DFT results

Task: estimate the PBEsol result for Ba (Im-3m).
Answer: crystallographic density D_x 3.922 g/cm^3 and average distance between Ba and its 8 nearest neighbours 4.227 Å
Measurements on it find a density of 3.6 g/cm³ (bcc).

Q: What does PBEsol give for ordered W0.5Mo0.5O3 (Cmm2) (remark: doubtful)?
A: The mean electronic dielectric constant ε_∞ is 6.117 and the polarization-averaged long-wavelength refractive index is 2.473.

Task: estimate the PET-OMat-S (machine-learned potential) result for a neutral P vacancy in BP (Imm2) (P-rich chemical potentials, 32 atoms per supercell, biaxial ε_∥ = -1.2% in (110)).
Answer: E_f 5.54 eV

Q: What does PBEsol give for the (11-20) surface plane of ZnSiAsSb (R3m) (8.2 Å thick film)?
A: The surface formation energy is 0.63 J/m^2.

Q: What does LDA give for substitutional As on the Se site (site 1 of 2) in 3R-GaSe (-1% biaxial strain in the (0001) plane, 1/14 doping)?
A: The theoretical max. energy gap near E_F is 0.629 eV and the theoretical energy of the lowest unoccupied state relative to the highest occupied state is 0.000 eV.
Experimentally, undoped GaSe (R3m) has a band gap of 2.0 eV.

Q: What does PBE give for W2TiMoSi8 (P-1)?
A: The enthalpy of formation is -0.40 eV per atom.

Q: What does rev-vdW-DF2 give for ZrBr4 (P2/c) (remark: doubtful)?
A: The hole eff. mass (directional harmonic avg.) is 1.133 m_0.

Task: estimate the r2SCAN result for Ag substituting for Pd in Pd (Fm-3m) (1 in 27).
Answer: lattice parameter a 3.918 Å, doped-site bond distance d_avg, averaged over the 12 nearest neighbours 2.776 Å and relative variation of the volume per atom 0.503 %